Simulation summary

Within DFT-r2SCAN, monoclinic LiBaAlF6 (P2_1/c) is found to have a mean atomic volume of 12.8 Å3/atom. In experiments on it, the volume is 12.84 Å³/atom (296 K, diffraction).